Computed values

| crystal | space group | system | theory | result | measured |
|---|---|---|---|---|---|
| AlSiTe3 | P-31m | - | r²SCAN+rVV10 | formation energy per atom -0.33 eV atom⁻¹ | - |
| YLa4S4Cl | C2/m | - | r2SCAN meta-GGA | shear modulus of elasticity 35 GPa; Young's modulus (Y) 92 GPa | - |
| orthorhombic MnYO3 | Pnma | - | r²SCAN+U | mass density 5.60 g/cm^3; E_hull (compound itself excluded from the hull) 7 meV/atom | MnYO3 (hexagonal, P63cm): density = 5.14 g/cm³ (single crystal) |
| TlVCl3 (thallium vanadium chloride) | P6_3/mmc | transition: Néel | r²SCAN linear response | paramagnetic Curie temperature θp from linear-response theory -428 K | - |
| Sc3Ti intermetallic | P6_3/mmc | - | DFT (PBE) | volume per atom 22.6 Å3/atom | - |
| LuOBr | Pmmn | - | r²SCAN+rVV10 | formation energy per atom -3.14 eV atom⁻¹ | - |
| NaFeO2 (sodium iron oxide) | P4_12_12 | - | DFT (PBE) | volume per atom 14.2 Å3/atom | NaFeO2 (Pna21): volume = 13.60 Å³/atom (diffraction) |
| V2SiP | Pmn2_1 | - | r2SCAN meta-GGA | compression modulus 149 GPa | - |
| Li2LaRh intermetallic | Fm-3m | - | r²SCANh | mass density 5.95 g/cm^3 | - |
| GdBi3O6 (gadolinium bismuth oxide) | P2/c | - | r²SCAN+rVV10 | volume per atom 17.2 Å3/atom | - |
| LaK3I3Br3 | R3 | - | r²SCAN+rVV10 | mass density 3.37 g/cm^3; E_coh 3.46 eV atom⁻¹ | - |
| KRhTe2 (potassium rhodium telluride) | R-3m | - | HSE06 hybrid DFT | calculated direct gap Eg^dir 1.34 eV | - |
| CsKBi4 | P-6m2 | - | r2SCAN meta-GGA | volume per atom 37.7 Å3/atom | - |
| cubic Mg2Ge | - | - | HSEsol | formation energy per atom -0.33 eV atom⁻¹ | formation enthalpy = -115 kJ/mol, or -0.399 eV/atom (CaF2 type (C1), 298 K) |
| NaPd2P (sodium palladium phosphide) | R-3m | - | r2SCAN meta-GGA | mass density 5.90 g/cm^3; E_coh 3.54 eV atom⁻¹; density of states at the Fermi level 0.542 per eV per atom | - |
| CsLiPtS2 | Fmmm | - | r²SCAN+rVV10 | total magnetic moment per atom 0.00 μ_B/atom | - |
| Rb2AgVSe4 | Fddd | - | r2SCAN meta-GGA | total magnetic moment per atom 0.00 μ_B/atom | - |
| MnCo2H3 (manganese cobalt hydride) | Immm | - | r2SCAN meta-GGA | volume per atom 6.8 Å3/atom | - |
| cubic perovskite FeBaO3 | - | - | r²SCAN+U | volume per atom 12.4 Å3/atom | FeBaO3 (R3m): volume = 13.08 Å³/atom (293 K, diffraction) |
| Mg2Cd2O5H2 | P-3m1 | - | r²SCAN+rVV10 | total magnetic moment per atom 0.00 μ_B/atom | - |
| Li6LaSb3 (lithium lanthanum antimonide) | R-3m | - | r²SCAN+D4 | mass density 4.37 g/cm^3; E_hull (compound itself excluded from the hull) 0 meV/atom | - |
| PbCdInF7 | Cm | - | HSE06 hybrid DFT | calculated band gap 5.85 eV | - |
| Ba3TiTc2O9 (barium titanium technetium oxide) | P-3m1 | - | r²SCAN linear response | width of the magnon spectrum calculated by linear response 166 meV; paramagnetic Curie temperature θp from linear-response theory -1058 K; spin-wave velocity (linear response) 63.4 km s⁻¹ | - |
| RbPt4Sb2 (rubidium platinum antimonide) | C2/m | - | r²SCAN+rVV10 | calculated band gap 0.00 eV | - |
| Ru2TeSe3 | R-3 | - | r2SCAN meta-GGA | total magnetic moment per atom 0.00 μ_B/atom | - |
| NaInSe2 | I4/mcm | - | HSEsol | formation energy per atom -0.92 eV atom⁻¹ | - |
| AlU3O12H6 | R-3 | - | r²SCAN+U | compression modulus 39 GPa | - |
| CuFeSe2 | P-42m | - | DFT (PBE) | mass density 5.37 g/cm^3; E_hull (compound itself excluded from the hull) -22 meV/atom; E_coh 3.71 eV atom⁻¹ | CuFeSe2 (eskebornite, Pm-3m): density = 5.44 g/cm³ (calculated from X-ray cell) |
| GaHfSe3 (gallium hafnium selenide) | P3m1 | - | r²SCAN+rVV10 | formation energy per atom -1.20 eV atom⁻¹ | - |
| K2FeF4 | I4/mmm | - | r²SCAN+U | calculated band gap 3.04 eV | - |
| T2-Al2MgC2 | - | - | r²SCANh | volume per atom 11.3 Å3/atom | volume = 11.49 Å³/atom (298 K, diffraction) |
| Li3GaH6 (lithium gallium hydride) | R-3 | - | r2SCAN meta-GGA | volume per atom 8.7 Å3/atom | - |